{"compound": "ordered Cd0.5Zn0.5Te", "space_group": "#115", "method": "GW (G0W0 from PBEsol)", "calculated E_gap [eV]": 1.6}
{"compound": "YScAlN3", "space_group": "#12", "system": "-1.2% uniaxial strain along [001]", "method": "GGA-PBE", "atomic volume [A^3/atom]": 12}
{"compound": "YGaAl2O6", "space_group": "#155", "system": "+3% biaxial strain in the (0001) plane", "method": "GGA-PBE", "calculated E_gap [eV]": 2.2}
{"compound": "Nb5MoC3As3", "space_group": "#156", "method": "LAK", "density of states within about 0.4 eV of the Fermi energy [states/eV per atom]": 0.509}
{"compound": "LaAgGa3", "space_group": "#119", "method": "PBE+D3", "density of states within about 0.2 eV of the Fermi energy [states/eV per atom]": 0.255}
{"compound": "VSSe", "space_group": "#164", "method": "PBE+D3(BJ)", "magnetization M [μB per atom]": 0.3}
{"compound": "Mg2CdZn3O6", "space_group": "#8", "system": "-0.75% uniaxial strain along [001]", "method": "GGA-PBEsol", "remark": "without LO-TO splitting", "maximum zone-center phonon frequency (no LO-TO splitting) [cm^-1]": 577}
{"compound": "MnAs", "space_group": "#225", "method": "PET-OMat-S (machine-learned potential)", "total-energy difference E − E_Pnma [meV per atom]": 188.5}
{"compound": "VMo3N4", "space_group": "P2/m", "method": "rSCAN", "density of states within about 0.2 eV of the Fermi energy [states/eV per atom]": 0.515}
{"compound": "Sr2BiNbO6", "space_group": "#38", "method": "HSE06@PBE", "calculated E_gap [eV]": 4.5}
{"compound": "BaSc2ZrS4", "space_group": "#12", "system": "+1.5% biaxial strain in the (001) plane", "method": "GGA-PBE", "density of states within about 0.2 eV of the Fermi energy [states/eV per atom]": 0.439, "energy relative to the unstrained structure [meV per atom]": 3.881, "⟨σ_∥⟩ (tension positive) [GPa]": 1.813}
{"compound": "α-Bi2SeO5", "space_group": "Aem2", "system": "+1.5% uniaxial strain along [001]", "method": "PBE+D3(BJ)", "lattice constant a [Å]": 11.31, "unit-cell edge length b [Å]": 16.34, "cell parameter along the c axis [Å]": 5.606, "crystal density [g/cm³]": 7.395, "nearest-neighbor distance averaged over all atoms [Å]": 1.959, "shortest Se nearest-neighbour distance [Å]": 1.717, "experiment": "Bi2SeO5 (Aem2): a = 11.425, b = 16.244, c = 5.487 Å (293 K, diffraction, on the paper's own axes)"}
{"compound": "NaLaSn2O6", "space_group": "#123", "method": "r²SCAN", "calculated E_gap [eV]": 2.5}
{"compound": "CdZn2SeTe2", "space_group": "#8", "system": "+1.2% biaxial strain in the (010) plane", "method": "PET-OMat-S (machine-learned potential)", "energy relative to the unstrained structure [meV per atom]": 2.187, "⟨σ_∥⟩ (tension positive) [GPa]": 0.974}
{"compound": "cubic perovskite SrHfO3", "system": "at 3 GPa", "method": "DFT-LDA", "m_e* [m_0]": 0.46}
{"compound": "Bi2Te3", "space_group": "#166", "method": "GFN1-xTB (tight binding)", "atomic volume [A^3/atom]": 30, "experiment": "volume 33.87 Å³/atom (diffraction)"}
{"compound": "WSeTe", "system": "2D form, +1% biaxial strain in its plane", "method": "CHGNet 0.3.0 (machine-learned potential)", "lowest zone-center optical phonon frequency (negative if imaginary) [cm^-1]": 95.62}
{"compound": "MgS2", "space_group": "#166", "system": "+4.5% shear strain between [0001] and [1-100]", "method": "HSE06@PBE", "calculated E_gap [eV]": 2.1}
{"compound": "KCuTiN2", "space_group": "#115", "system": "-0.5% biaxial strain in the (001) plane", "method": "PET-OMAD-S (machine-learned potential)", "remark": "without LO-TO splitting", "maximum zone-center phonon frequency (no LO-TO splitting) [cm^-1]": 547}
{"compound": "YGa3", "space_group": "#221", "method": "LDA+SOC", "calculated E_gap [eV]": 0.0}
{"compound": "NaFeF3", "space_group": "#63", "system": "spins alternating (110) planes", "method": "r²SCAN", "remark": "doubtful: it includes the strain energy of another functional's geometry", "energy relative to the ferromagnetically initialized state [meV per Fe atom]": 14.96}
{"compound": "LiBeBi", "space_group": "#194", "method": "PBEsol+D3", "remark": "doubtful", "hole conductivity effective mass (directional harmonic mean) [m_0]": 0.189}
{"compound": "YAlSc8Ga2N12", "space_group": "#12", "method": "r²SCAN", "crystal density [g/cm³]": 4.870, "nearest-neighbor distance averaged over all atoms [Å]": 2.180, "lattice constant a [Å]": 8.901, "unit-cell edge length b [Å]": 8.900, "cell parameter along the c axis [Å]": 7.097, "β angle of the conventional unit cell [deg]": 108.3}
{"compound": "ZnGeN2", "space_group": "#160", "system": "-0.8% biaxial strain in the (0001) plane", "method": "TASK", "remark": "doubtful: the gap is so narrow that the bands may be crossed or inverted", "calculated minimum direct energy gap [eV]": 0.062, "experiment": "unstrained ZnGeN2 (Pna21): band gap 3.2 eV (powder, diffuse reflectance at room temperature)"}
{"compound": "CdI2-type HfS2", "method": "PBE+D3(BJ)", "shear modulus (VRH average) [GPa]": 28.56, "VRH-averaged elastic modulus E [GPa]": 69.18, "C11 [GPa]": 145.2, "C12 [GPa]": 26.81, "C13 [GPa]": 8.51}
{"compound": "Fe4Co3Ni", "space_group": "#25", "method": "EAM (force field)", "lowest zone-center optical phonon frequency (negative if imaginary) [cm^-1]": 74.69}
{"compound": "InPS4", "space_group": "I-4", "method": "PET-OMAD-S (machine-learned potential)", "atomic volume [A^3/atom]": 24, "experiment": "volume 23.87 Å³/atom (diffraction)"}
{"compound": "Sn6O", "space_group": "#162", "method": "revTPSS", "remark": "doubtful: it includes the strain energy of another functional's geometry", "E_form [eV/atom]": -0.3}
{"compound": "CuPt-ordered In0.5Ga0.5Sb", "space_group": "#160", "system": "-2.4% biaxial strain in the (0001) plane", "method": "GGA-PBE", "energy relative to the unstrained structure [meV per atom]": 11.14, "⟨σ_∥⟩ (tension positive) [GPa]": -2.287}
{"compound": "Ti3IrSi4", "space_group": "Pm", "system": "-1% biaxial strain in the (001) plane", "method": "r²SCAN", "density of states within about 0.2 eV of the Fermi energy [states/eV per atom]": 0.507, "energy relative to the unstrained structure [meV per atom]": 2.478, "⟨σ_∥⟩ (tension positive) [GPa]": -2.561}
{"compound": "1T-PdTe2", "system": "+0.8% biaxial strain in the (0001) plane", "method": "GGA-PBE", "calculated E_gap [eV]": 0.0, "experiment": "unstrained PdTe2 (P-3m1): band gap 0 eV (a metal, no gap)"}
{"compound": "Si", "method": "HSE03", "calculated minimum direct energy gap [eV]": 3.153, "experiment": "smallest direct gap 3.45 eV (diamond, single crystal, onset of direct transitions)"}